crystal & symmetry & theory & result & experiment \\
\hline
Ba$_{2}$CuRhN$_{2}$ & Pmmm, #47 & DFT-PBEsol & intrinsic resistivity at 300 K 15 μΩ-cm & - \\
CsInTeCl$_{6}$ & F$\bar{4}$3m, #216 & rev-vdW-DF2 & E$_{f}$ -1.2 eV per atom & - \\
KBi(IO$_{3}$)$_{4}$ & Cc, #9 & r²SCAN+rVV10 & E$_{f}$ -0.7 eV per atom & - \\
PtHf$_{2}$N$_{2}$I$_{4}$ & C2/m, #12 & DFT-HSE06 & computed bandgap energy 1.7 eV & - \\
LiOs$_{2}$Be$_{7}$Si$_{2}$ & R3m, #160 & DFT-r2SCAN & magnetization M 0.0 μ_B/atom & - \\
CaHfMoH6 & F-43m & DFT-HSE06 & computed bandgap energy 1.8 eV & - \\
LiCoGe & P4/nmm, #129 & DFT-r2SCAN & mean atomic volume 15 A^3/atom & - \\
SrB$_{2}$S$_{4}$ & Cc, #9 & DFT-r2SCAN & mean atomic volume 22 A^3/atom & SrB2S4 (R-3): volume = 21.93 Å³/atom (diffraction) \\
LiCo2Ge & Fm-3m & DFT-r2SCAN & maximum zone-center phonon frequency without the nonanalytic correction 506 cm-1; lowest optic-mode frequency ω$_{opt}$,min 242 cm-1; rms vibrational wavenumber 310 cm-1 & - \\
Hg2GeSe4 & I-4 & r²SCAN+rVV10 & E$_{f}$ -0.3 eV per atom & - \\
Hg$_{2}$Te$_{3}$O$_{8}$ & C2/c, #15 & DFT-HSE06 & ion-clamped dielectric constant 3.68; minimum optical phonon frequency at q = 0 24 cm-1; highest phonon frequency at Γ with the non-analytical term correction 782 cm-1 & - \\
GaB$_{2}$F$_{7}$ & P1, #1 & r²SCAN+D4 & magnetization M 0.0 μ_B/atom & - \\